Calculated properties

HSE06@PBE predicts that KTaO₃ (potassium tantalate) in Pm-3m (-1.5% uniaxial strain along [111]) has a computed bandgap of 3.81 eV. As measured, unstrained KTaO3 (Pm-3m) has a band gap of 3.55 eV (295 K, spectroscopic ellipsometry).